Calculated properties

Task: estimate the r2SCAN result for Be2SiC2 (P-4m2).
Answer: volume 8.2 Å³/atom

Task: estimate the r2SCAN+rVV10 result for Ag3Sm2RbSe5 (Cmcm).
Answer: volume 26.0 Å³/atom
In experiments on Ag3Sm2RbSe5 (Cmcm), the volume is 26.06 Å³/atom (diffraction).